[rVV10] BaAs2Te4 (space group R-3m) (remark: without LO-TO splitting): highest zone-center phonon = 176 cm-1
[r²SCAN] Hg6S5Se (space group Pmm2): density = 7.505 g/cm³, mean distance to the nearest neighbour = 2.571 Å, lattice constant a = 4.218 Å, lattice constant b = 12.67 Å, lattice constant c = 5.972 Å, mean distance from the Hg site to its 4 nearest neighbours = 2.586 Å
[r²SCAN] Y2InAl (space group Amm2), using the Y2InSn cell parameters: electron-phonon coupling constant λ = 0.412, electrons' mean free path at 300 K = 3.768 nm
[SevenNet-0 (machine-learned potential)] HfRhPdSn (space group F-43m): formation energy = -0.74 eV/atom
[MACE-MPA-0+D3(BJ) (machine-learned potential)] Be4TeS3 (space group Pm): volume = 17.5 Å³/atom
[r2SCAN+rVV10+SOC] Na3In2GaO6 (space group P-31m): volume = 11.8 Å³/atom
[SG4] CuScSe2 (space group I-42d): calculated band gap = 1.05 eV
[WC] RbC2N2Br (space group C2/m): formation energy = 0.09 eV/atom
[r²SCAN] Cu2SiS3 (space group Cmc21), +2% uniaxial strain along [100]: calculated smallest direct gap = 1.800 eV [observed: unstrained Cu2SiS3 (Cc): band gap 2.56 eV (powder)]
[r²SCAN] Zn2Ge2P2SbAs (space group P1), +2.4% biaxial strain in the (001) plane: energy relative to the unstrained cell = 8.761 meV/atom, mean in-plane stress, positive in tension = 2.512 GPa
[optB88-vdW] BeAg2SnS4 (space group I-4): volume = 21.5 Å³/atom
[PET-MAD-S 1.6 (machine-learned potential)] In7P5Sb2 (space group R3m): shear modulus (Hill average) = 26.05 GPa, Young's modulus (Hill average) = 67.80 GPa, elastic constant C11 = 94.81 GPa, elastic constant C12 = 39.32 GPa, elastic constant C13 = 33.74 GPa, elastic constant C33 = 109.2 GPa
[PBEsol] Ta2WN3 (space group Cm): volume = 10.4 Å³/atom
[HSE06] LaIr2B2N (space group I4/mmm): calculated band gap = 0.00 eV
[HSE06] Au2ZnSiS4 (space group Pmn21), -3.6% biaxial strain in the (001) plane: lowest optical phonon at the zone centre (negative if imaginary) = -37.68 cm⁻¹
[OFR2] CoGe2 (space group Cmce), biaxially strained by +1.5% in the (001) plane: density of states within about 0.4 eV of the Fermi level = 0.458 states/eV per atom
[SOGGA] BeHg3S4 (space group P-43m): formation energy = -0.34 eV/atom
[HSE06] chalcopyrite AgGaTe2, biaxially strained by +1.5% in the (110) plane: lowest optical phonon at the zone centre (negative if imaginary) = 34.27 cm⁻¹
[rev-vdW-DF2] Ba2PdAuP2 (space group P-6m2): shear modulus (Hill average) = 35.59 GPa, Young's modulus (Hill average) = 90.53 GPa, elastic constant C11 = 127.0 GPa, elastic constant C12 = 54.99 GPa, elastic constant C13 = 33.95 GPa, elastic constant C33 = 102.8 GPa
[PBEsol] GaAsO4 (space group C2221), on the lattice of GaPO4: calculated band gap = 3.33 eV
[HSE06] rock-salt SrO (space group Fm-3m): calculated band gap = 4.79 eV [observed: band gap 5.8 eV]
[HSE12] NOCl (space group P21/c), P = 2 GPa: calculated smallest direct gap = 3.119 eV
[HSE06] Ag2AlBS4 (space group I-4), biaxially strained by -1.5% in the (001) plane: calculated smallest direct gap = 3.469 eV
[PBEsol] Mg3Ca (space group Fm-3m), using the Mg3La cell parameters: electron-phonon coupling constant λ = 0.308, electrons' mean free path at 300 K = 11.04 nm